tetragonal HfSiO₄ (No. 115); DFT (PBEsol); formation energy: -2.77 eV per atom; vs measured: HfSiO4 (I41/amd): formation enthalpy = -2050 kJ/mol, or -3.542 eV/atom (powder, 298 K, drop solution calorimetry)
AsGa2Al5N8 (P-42m); DFT (PBE) (remark: doubtful: the gap is so narrow that the bands may be crossed or inverted); theoretical smallest direct gap: 1.071 eV
NbPCl (R3m); PBE+D3(BJ); lattice constant a: 3.326 Å; lattice constant c: 19.17 Å; density: 4.323 g/cm³; mean distance to the nearest neighbour: 2.496 Å
cubic La₄Se₃S (No. 221), on the lattice of Lu4Se3S; WC; density of states within about 0.2 eV of the Fermi level: 0.441 states/eV per atom
monoclinic TaPtNi₂Si₄ (No. 6); DFT (PBEsol); density of states within about 0.2 eV of the Fermi level: 0.298 states/eV per atom
monoclinic Ge₃SiO₈ (No. 12), +2.25% uniaxial strain along [100]; HSE06@PBE; theoretical band gap: 4.11 eV
TiTaC2 (R-3m), +2% uniaxial strain along [0001], other dimensions held; WC; density of states within about 0.2 eV of the Fermi level: 0.303 states/eV per atom; mean Fermi velocity: 6.728 10⁵ m/s
PbCdS2 (R-3m); r2SCAN meta-GGA (remark: doubtful: it includes the strain energy of another functional's geometry); formation energy: -0.67 eV per atom
trigonal Zr₅TaC₄ (No. 156), at 3 GPa; PW91; density of states within about 0.2 eV of the Fermi level: 0.521 states/eV per atom
orthorhombic Zn₃Cu₃Si₂ (No. 47), at 8 GPa; CHGNet 0.3.0 (machine-learned potential); volume: 12.6 Å³ per atom
rhombohedral InSbSe₃ (No. 160); rVV10 (remark: without LO-TO splitting); highest zone-center phonon: 191 cm⁻¹
trigonal In₃P₂As (No. 156); DFT (PBEsol); shear modulus (Hill average): 30.36 GPa; Young's modulus (Hill average): 78.46 GPa; elastic constant C11: 110.1 GPa; elastic constant C12: 42.73 GPa; elastic constant C13: 35.69 GPa; elastic constant C33: 117.3 GPa
orthorhombic MnFe₂Co₄Ni₅ (No. 47); r2SCAN+rVV10; magnetic moment: 1.59 μB per atom
rhombohedral Zn₂ZrTiO₆ (No. 146); rigid-ion Morse (force field); elastic constant C44: 40.89 GPa; Poisson's ratio (Hill average): 0.325; longitudinal speed of sound in a polycrystal: 6.511 km/s; transverse speed of sound in a polycrystal: 3.314 km/s; elastic Debye temperature: 496.9 K
trigonal TiSiC₂ (No. 156); r2SCANh; theoretical band gap: 1.89 eV
orthorhombic SnO (No. 31), -2.4% biaxial strain in the (010) plane; rVV10; lattice constant a: 3.328 Å; lattice constant b: 5.958 Å; lattice constant c: 3.832 Å; density: 5.888 g/cm³; mean distance to the nearest neighbour: 2.176 Å; shortest distance from O to its first shell of neighbours: 2.176 Å; vs measured: unstrained SnO (P4/nmm): density = 6.3 g/cm³
Sc2GaAlS6 (R3), -1% uniaxial strain along [0001]; PET-OMAD-S+D3(BJ) (machine-learned potential); volume: 18.5 Å³ per atom
monoclinic TaSbO₅ (No. 6); DFT (PBE); volume: 14.3 Å³ per atom
hexagonal VAl (No. 187), +4.5% biaxial strain in the (0001) plane, other dimensions held; DFT (PBEsol); lowest optical phonon at the zone centre (negative if imaginary): 191.7 cm⁻¹
rhombohedral Nb₅Al₂C₃ (No. 166); DFT (PBEsol); formation energy: -0.63 eV per atom
cubic Ti₂NbPt (No. 225); DFT (PBE); bulk modulus: 171 GPa
orthorhombic TaRuAlCo (No. 47), on the lattice of TaRuIrCo; DFT (PBEsol); mean distance to the nearest neighbour: 2.663 Å; mean distance from the Al site to its 12 nearest neighbours: 2.677 Å
TaSiCSn (P3m1); rev-vdW-DF2; density: 8.388 g/cm³; mean distance to the nearest neighbour: 2.214 Å; lattice constant a: 3.167 Å; lattice constant c: 15.49 Å; mean distance from the Ta site to its first shell of neighbours: 2.949 Å
laitakarite (Bi₄Se₃) (No. 166), -0.8% biaxial strain in the (0001) plane; PET-OMAD-S+D3(BJ) (machine-learned potential); energy relative to the unstrained cell: 0.381 meV/atom; mean in-plane stress, positive in tension: -0.268 GPa
HfWCoSi2 (I-4m2), +3% biaxial strain in the (001) plane; DFT (PBEsol); density of states within about 0.2 eV of the Fermi level: 1.006 states/eV per atom; spin polarisation near the Fermi level: -28.42 %; largest spin moment on one atom: 0.438 μB; energy relative to the unstrained cell: 15.24 meV/atom; mean in-plane stress, positive in tension: 4.861 GPa
cubic Au₄PF (No. 215); r2SCANh; theoretical band gap: 1.37 eV
trigonal CoZr₃Ni₂Si₃ (No. 156), -1% biaxial strain in the (0001) plane; PET-MAD-S 1.6 (machine-learned potential); volume: 16.5 Å³ per atom
tetragonal Ru₄Co₃Ni (No. 123); LAK (remark: doubtful: it includes the strain energy of another functional's geometry); formation energy: 0.12 eV per atom
rhombohedral ScInGa₂O₆ (No. 146), -0.75% biaxial strain in the (0001) plane; MACE-MPA-0 (machine-learned potential); energy relative to the unstrained cell: 1.409 meV/atom; mean in-plane stress, positive in tension: -2.695 GPa
tetragonal TaNbN₂ (No. 123); DFT (PBEsol); formation energy: -1.15 eV per atom
BC8 Si; PET-MAD-S 1.6 (machine-learned potential); transverse speed of sound in a polycrystal: 5.034 km/s; elastic Debye temperature: 627.2 K; vs measured: Debye temperature = 517 K (polycrystal, calorimetric, low-temperature heat capacity); Si (Fd-3m): transverse speed of sound = 5.41 km/s
trigonal GeSiC (No. 156); DFT-LDA; density of states within about 0.2 eV of the Fermi level: 0.182 states/eV per atom